DFT results

1. cubic Na₂InPb (F4̄3m): DFT (LDA) density of states within about 0.2 eV of the Fermi level 0.625 states/eV per atom, mean Fermi velocity 6.500 10⁵ m/s
2. InGaN2 (P3m1): PBEsol+SOC hole mass (harmonic mean over directions) 0.140 m_e
3. cubic La₂ScRuO₆ (Fm3̄m): DFT (LDA) (remark: doubtful: it includes the strain energy of another functional's geometry) formation energy -3.10 eV/atom
4. cubic zinc aluminate (ZnAl₂O₄) (Fd3̄m), using the ZnGa₂O₄ cell parameters: SevenNet-l3i5 (machine-learned potential) (remark: without LO-TO splitting) highest zone-center phonon 657 cm-1 [experiment: unstrained ZnAl2O4 (Fd-3m): highest zone-centre phonon = 758 cm⁻¹ (single crystal, Raman)]
5. brizziite (sodium antimonate), biaxial ε∥ = -0.5%, (0001) plane: DFT-PBEsol (remark: doubtful) hole mass (harmonic mean over directions) 4.311 m_e
6. Zr₂CSn MAX phase, biaxial ε∥ = +0.75%, (0001) plane: DFT-r2SCAN density of states within about 0.2 eV of the Fermi level 0.367 states/eV per atom, energy relative to the unstrained cell 1.513 meV/atom, mean in-plane stress, positive in tension 1.920 GPa
7. trigonal TaMoS₃Te (P3m1): r²SCAN+rVV10 formation energy -0.85 eV/atom
8. monoclinic Ga₂AlN₃ (Cm), biaxial ε∥ = -3%, (100) plane: DFT-PBE longest distance from N to its first shell of neighbours 1.969 Å, strain normal to the (100) plane 2.233 %